DFT results

Task: estimate the DFT-r2SCAN result for ScMo3C3 (Pm-3m, cubic).
Answer: mass density 7.51 g/cm³, energy relative to competing phases 130 meV/atom, cohesive energy 6.46 eV per atom and density of states at the Fermi level 0.38 per eV per atom

Task: estimate the r2SCAN+rVV10 result for CsDyZnTe3 (Cmcm, orthorhombic).
Answer: mass density 5.81 g/cm³ and energy relative to competing phases -22 meV/atom
Experimentally, it has a density of 5.803 g/cm³ (orthorhombic, 153 K, calculated from X-ray cell).

Q: What does r2SCAN+rVV10 give for KAuS (I4/mmm, tetragonal)?
A: The cell volume per atom is 30.7 Å3/atom.
Experiment gives KAuS (Cmcm) a volume of 26.89 Å³/atom (diffraction).

Q: What does DFT-r2SCAN give for BaZnBr4 (Pnna, orthorhombic)?
A: The net magnetic moment μ is 0.00 μB per atom.

Task: estimate the r2SCAN+rVV10 result for NF3 (P6_3mc, hexagonal).
Answer: compression modulus 9 GPa

Q: What does r2SCAN+rVV10 give for TmAuTe2 (C2/m, monoclinic) (remark: 4f moments left out)?
A: The net magnetic moment μ is 0.00 μB per atom.

Task: estimate the Boltzmann equation in the hybrid HSE06 result for CsCuO (Cmcm, orthorhombic) (temperature: 300).
Answer: average phonon broadening relative to mode frequency at room temperature from the BTE with the HSE06 hybrid functional 8.83 %

Task: estimate the DFT-r2SCAN result for the Cu2Be7SnTe10(001) surface (P-42_1m, tetragonal).
Answer: ionisation energy 4.96 eV

Q: What does rev-vdW-DF2 give for ordered GeTe0.5Se0.5 (R3m, rhombohedral)?
A: The cell volume per atom is 25.4 Å3/atom.

Q: What does Boltzmann equation in r2SCAN+rVV10 give for CsTiNbO5 (Pnma) (temperature: 300)?
A: The average lattice thermal conductivity at room temperature (r2SCAN+rVV10) is 2.68 W/m-K, the κ_lat along the lowest-conductivity axis (T = 300 K, BTE, r²SCAN) is 1.10 W/m-K, the κL,max/κL,min at room temperature (r2SCAN, BTE) is 4.51, the r2SCAN BTE mode-averaged phonon linewidth normalized by frequency at room temperature is 2.67 % and the proportion of κL due to wave-like phonon tunnelling at room temperature (Boltzmann equation, r2SCAN) is 14.19 %.

Task: estimate the r2SCAN+U result for Ta2V4O9 (P-3c1, trigonal).
Answer: compression modulus 175 GPa

Q: What does DFT-r2SCAN give for the Ag3VSe4(211) surface (P-43m, cubic) (remark: may be polar)?
A: The E_surf is 0.41 J/m².

Q: What does r2SCAN+rVV10 give for CsAlSb4 (Pnma, orthorhombic)?
A: The mass density is 5.01 g/cm³, the energy relative to competing phases is -32 meV/atom and the cohesive energy is 2.95 eV per atom.

Task: estimate the DFT-r2SCAN result for Cu6Be6Zn (I4/mmm, tetragonal).
Answer: formation energy from the elements -0.10 eV per atom

Task: estimate the DFT-PBEsol result for ZrTaC2 (R-3m, rhombohedral) (wavelength: 633, thickness: 10).
Answer: b* -13, CIELAB chroma 13, solar absorption efficiency of a flat surface 47 %, visible light transmittance of a film 10 nm thick 52 %, hyperbolic window width ΔE 0.00 eV and absolute reflectance anisotropy between polarizations at 633 nm 2 points

Q: What does r2SCAN+rVV10 give for the Ba4HfAs4(110) surface (P-43n, cubic) (remark: perhaps lowered by a distortion)?
A: The E_surf is 1.02 J/m².